With r2SCAN+SOC, we obtain for Sc3GaAlN5 (R3m) (+3% uniaxial strain along [0001]) a calculated lowest direct band-gap energy E_dir of 2.886 eV.
Calculations on YScF6 (Fm-3m) with M06 yield a calculated lowest direct band-gap energy E_dir of 8.451 eV.
Calculations on SrCO3 (C2/m) with HSE06 yield a calculated lowest direct band-gap energy E_dir of 6.206 eV.
With DD-RSH-CAM, we obtain for Zr₃S₂Se₄ (R3) (-2% uniaxial strain along [0001]) a calculated lowest direct band-gap energy E_dir of 1.903 eV.
Calculations on bixbyite alumina with LC-ωPBE+SOC yield a calculated lowest direct band-gap energy E_dir of 13.13 eV. Experiment gives Al2O3 (α (sapphire), R-3c) a band gap of 8.8 eV.
With PBEsol, we obtain for Ge₇Si₃ (R3m) (+2.4% biaxial strain in the (11-20) plane, other dimensions held) (remark: doubtful: the gap is so narrow that the bands may be crossed or inverted) a calculated lowest direct band-gap energy E_dir of 0.177 eV.
With TASK, we obtain for C₂BiO₃ (C2/m) (-2.4% biaxial strain in the (100) plane, other dimensions held) a calculated lowest direct band-gap energy E_dir of 3.106 eV.
With optB86b-vdW, we obtain for Cs2CdS2 (Ibam) (-0.8% biaxial strain in the (010) plane) a calculated lowest direct band-gap energy E_dir of 2.337 eV.
With HSE06, we obtain for Na₂SiTeO₆ (R3) a calculated lowest direct band-gap energy E_dir of 5.402 eV.
With SCAN0, we obtain for zincblende gallium antimonide (F4̄3m) (+2.4% biaxial strain in the (111) plane) (remark: doubtful) a calculated lowest direct band-gap energy E_dir of 0.937 eV. In experiments on unstrained GaSb (sphalerite, F-43m), the band gap is 0.7 eV.
Calculations on ScLuO₃ (P6̄m2) with LDA yield a calculated lowest direct band-gap energy E_dir of 1.777 eV.
Calculations on HgSiAsH (P3m1) (on the lattice of HgSiPH) with rev-vdW-DF2 yield a calculated lowest direct band-gap energy E_dir of 1.820 eV.
With WC, we obtain for Al₃P₂As (P4̄m2) a calculated lowest direct band-gap energy E_dir of 1.323 eV.
Calculations on SrNbNO₂ (I4cm) (-1% uniaxial strain along [110]) with r2SCAN0 yield a calculated lowest direct band-gap energy E_dir of 4.063 eV, an E_strained − E_unstrained of 1.096 meV/atom and an axial stress under uniaxial loading (tensile positive) of -2.629 GPa. Measurements on unstrained SrNbNO2 (perovskite, I4/mcm) find a band gap of 1.8 eV (powder, UV-vis diffuse reflectance spectroscopy).
Calculations on MgZrIrIn (F4̄3m) (+3% biaxial strain in the (001) plane, other dimensions held) with PBEsol yield a calculated lowest direct band-gap energy E_dir of 1.151 eV.
Calculations on rocksalt calcium oxide (+3.6% shear strain between [110] and [001]) with HSE06 yield a calculated lowest direct band-gap energy E_dir of 5.663 eV, an E_strained − E_unstrained of 4.529 meV/atom and a shear component of the stress tensor of 2.919 GPa. Experiment gives unstrained CaO (NaCl structure, Fm-3m) a smallest direct gap of 6.88 eV (2 K, at X).